Calculated properties

When Sc2O3 (Ia-3) is measured, the bulk modulus is 198 GPa (single crystal, equation of state). At the DFT-r2SCAN level, scandium sesquioxide (R-3) shows a bulk modulus of 152 GPa.
At the DFT-r2SCAN level, Cd4Hg2S4TeSe (P1) (+4.5% biaxial strain in the (001) plane, other dimensions held) shows a mean distance to the nearest neighbour of 2.642 Å, a shortest distance from Cd to its first shell of neighbours of 2.595 Å and a longest distance from Cd to its first shell of neighbours of 2.881 Å.
At the PET-MAD-S 1.6 (machine-learned potential) level, HfNi₂Si₂ (I4/mmm) shows a volume of 13.3 Å³ per atom.
Measurements on Al2LiPd (Fm-3m) find a volume of 13.81 Å³/atom (diffraction). According to DFT-PBEsol, Al₂LiPd (Fm-3m) has a volume of 13.8 Å³ per atom.